Task: estimate the SevenNet-l3i5 (machine-learned potential) result for Cu3O (P-31m) (12 GPa) (remark: doubtful: it relaxed to a cell whose proportions differ from the given one's by over 8%).
Answer: volume 10 Å³/atom

Task: estimate the r2SCAN result for Y2Co2RhSi (C2/m) (remark: without LO-TO splitting).
Answer: top optical phonon 327 cm-1

Q: What does r2SCAN give for Ta2NbW5 (P-4m2)?
A: The phonon-limited resistivity at 300 K is 5 μΩ cm.

Task: estimate the optB86b-vdW result for NbWMoO9 (P3m1).
Answer: density of states within about 0.4 eV of the Fermi level 0.423 states/eV per atom and largest spin moment on one atom 0.000 μB

Q: What does PET-MAD-S 1.6+D3(BJ) (machine-learned potential) give for InGa4P5 (Imm2)?
A: The energy of formation is -0.5 eV/atom.

Q: What does LDA give for columbite-type tin dioxide?
A: The calculated smallest direct gap is 1.446 eV.
In experiments on SnO2 (Pbcn), the band gap is 3.74 eV (film, optical transmission).

Q: What does r²SCAN+rVV10 give for Fe2Co (I4/mmm) (12 GPa)?
A: The volume is 11 Å³/atom.

Task: estimate the PBEsol result for L12 Mn3Ge (Pm-3m) (-1.2% uniaxial strain along [001]).
Answer: density of states within about 0.2 eV of the Fermi level 1.119 states/eV per atom, mean Fermi velocity 1.875 10⁵ m/s, spin polarisation near the Fermi level 62.68 %, largest spin moment on one atom 1.690 μB, energy relative to the unstrained cell 0.309 meV/atom and uniaxial stress, positive in tension -0.766 GPa
When unstrained Mn3Ge (Pm-3m) is measured, the ordered moment is 0.87 μB (powder, for Mn, saturation magnetisation per Mn).